{"compound": "Ga4AlAsBi4", "space_group": "R3m, #160", "method": "rev-vdW-DF2", "density of states within about 0.2 eV of the Fermi energy [states/eV per atom]": 0.095}
{"compound": "InS", "space_group": "R3m", "system": "on the lattice of InSe", "experiment": "unstrained InS (β, orthorhombic, Pnnm): band gap 2.07 eV (indirect)", "method": "optB86b-vdW", "calculated E_gap [eV]": 0.3}
{"compound": "In2Au3P5", "space_group": "R3m, #160", "method": "MACE-MPA-0 (machine-learned potential)", "c44 [GPa]": 7.66, "ν_H": 0.403, "longitudinal sound speed in the polycrystalline material [km s⁻¹]": 3.363, "aggregate shear-wave velocity V_S [km s⁻¹]": 1.357, "Debye temperature (elastic) [K]": 160.0}
{"compound": "Al2Te3", "space_group": "I41md", "method": "LDA", "mean atomic volume [Å³ per atom]": 34}
{"compound": "silver monoiodide", "space_group": "Cmme, #67", "experiment": "AgI (P63mc): highest zone-centre phonon 112 cm⁻¹ (nanostructure, Raman scattering)", "method": "optB88-vdW", "remark": "doubtful: it relaxed to a cell whose proportions differ from the given one's by over 8%; without LO-TO splitting", "top zone-centre optical mode [cm⁻¹]": 196}
{"compound": "SrSnV2O8", "space_group": "P-3m1", "system": "-3% biaxial strain in the (11-20) plane", "method": "HSE06", "calculated direct band gap [eV]": 4.996}
{"compound": "FrBiF6", "space_group": "R-3", "method": "r2SCANh+SOC", "calculated E_gap [eV]": 4.6}
{"compound": "LaYO3", "space_group": "P-3m1", "system": "at 5 GPa", "method": "PET-OMat-S (machine-learned potential)", "mean atomic volume [Å³ per atom]": 15}